| Compound | Space group | Case | Functional | Remark | Result | experimental value |
|---|---|---|---|---|---|---|
| ZnMg₅O₆ | C2/m, No. 12 | +1% (001) biaxial strain | PBE | - | lattice constant a 10.09 angstrom; unit cell dimension b 3.046 angstrom; c 8.479 angstrom; density 3.988 g/cm³; mean nearest-neighbour (NN) spacing 2.114 angstrom; minimum distance from O to its nearest neighbors 2.100 angstrom | - |
| InCuSe₂ | P4̄m2, No. 115 | uniaxial strain ∥ [001]: +1% | PBE | - | lattice constant a 4.159 angstrom; c 5.892 angstrom; density 5.478 g/cm³; mean nearest-neighbour (NN) spacing 2.501 angstrom; minimum distance from Cu to its nearest neighbors 2.448 angstrom; longest Cu–neighbour distance in the first coordination sphere 2.448 angstrom | unstrained InCuSe2 (chalcopyrite, I-42d): density = 5.65 g/cm³ |
| Sn₂Au₃Co₃ | P6̄m2, No. 187 | +1.5% (0001) biaxial strain | PBEsol | - | lattice constant a 5.882 angstrom; c 4.219 angstrom; density 13.21 g/cm³; mean nearest-neighbour (NN) spacing 2.685 angstrom; minimum distance from Sn to its nearest neighbors 2.637 angstrom; longest Sn–neighbour distance in the first coordination sphere 2.943 angstrom | - |
| GeBiSbTe4 | C2/m | +2% biaxial strain in the (001) plane | PBE | - | lattice constant a 27.43 angstrom; unit cell dimension b 4.432 angstrom; c 7.412 angstrom; density 6.755 g/cm³; mean nearest-neighbour (NN) spacing 2.987 angstrom; minimum distance from Bi to its nearest neighbors 3.100 angstrom | - |
| Mn3NiP2 | Pmc21 | - | PBE | - | lattice constant a 3.471 angstrom; unit cell dimension b 6.807 angstrom; c 5.868 angstrom | - |
| AuScGe | P6₃mc, No. 186 | - | r²SCAN | - | lattice constant a 4.325 angstrom; c 6.916 angstrom; density 9.323 g/cm³; mean nearest-neighbour (NN) spacing 2.677 angstrom; minimum distance from Au to its nearest neighbors 2.596 angstrom; longest Au–neighbour distance in the first coordination sphere 2.839 angstrom | a = 4.308 Å (Guinier powder X-ray diffraction) |
| HfFeRbF₇ | Cmcm, No. 63 | - | PBE+U | - | lattice constant a 6.616 angstrom; unit cell dimension b 11.15 angstrom; c 8.307 angstrom | - |
| rhodochrosite (MnCO3) | R-3c | - | r²SCAN | not the ground state | lattice constant a 4.781 angstrom; c 15.54 angstrom; density 3.723 g/cm³; mean nearest-neighbour (NN) spacing 1.471 angstrom | a = 4.768, c = 15.635 Å (rhodochrosite, single crystal, X-ray diffraction), density = 3.6 g/cm³ (rhodochrosite, mean specific gravity of gem material) |
| Mo₄VSi₁₀ | I4/mmm, No. 139 | at a pressure of 5 GPa | PBEsol | - | lattice constant a 3.147 angstrom; c 38.81 angstrom; density 6.182 g/cm³; mean nearest-neighbour (NN) spacing 2.547 angstrom; minimum distance from V to its nearest neighbors 2.531 angstrom; longest V–neighbour distance in the first coordination sphere 2.543 angstrom | - |
| Nb₂Ta₂CN₃ | Cm, No. 8 | - | PBEsol | - | lattice constant a 13.11 angstrom; unit cell dimension b 3.183 angstrom; c 5.494 angstrom; density 9.588 g/cm³; mean nearest-neighbour (NN) spacing 2.000 angstrom; β (conventional cell) 114.6 ° | - |
| La₂MgO₄ | I4/mmm, No. 139 | - | r²SCAN | - | lattice constant a 3.888 angstrom; c 12.52 angstrom; density 6.423 g/cm³; mean nearest-neighbour (NN) spacing 2.132 angstrom; minimum distance from O to its nearest neighbors 1.944 angstrom; longest O–neighbour distance in the first coordination sphere 2.328 angstrom | - |
| Hf2TiC3 | P-3m1 | - | PBEsol | - | lattice constant a 3.194 angstrom; c 7.785 angstrom; density 10.64 g/cm³; mean nearest-neighbour (NN) spacing 2.243 angstrom | - |
| ordered Zr₀.₅Hf₀.₅O₂ | I4̄m2, No. 119 | - | PBEsol | - | lattice constant a 3.986 angstrom; c 10.56 angstrom; density 6.602 g/cm³; mean nearest-neighbour (NN) spacing 2.057 angstrom; minimum distance from Hf to its nearest neighbors 2.052 angstrom; longest Hf–neighbour distance in the first coordination sphere 2.112 angstrom | - |
| NbCoF₆ | P4₂/mcm, No. 132 | - | PBE+U | - | lattice constant a 4.843 angstrom; c 8.536 angstrom | - |
| Co₉NdGe₂ | I4₁/amd, No. 141 | - | PBE | - | lattice constant a 9.835 angstrom; c 6.411 angstrom | - |
| Pb₃S₂Se | P3̄m1, No. 164 | -2% (0001) biaxial strain | PBEsol | - | lattice constant a 4.134 angstrom; c 21.14 angstrom; density 8.118 g/cm³; mean nearest-neighbour (NN) spacing 2.959 angstrom; minimum distance from S to its nearest neighbors 2.938 angstrom; longest S–neighbour distance in the first coordination sphere 2.942 angstrom | - |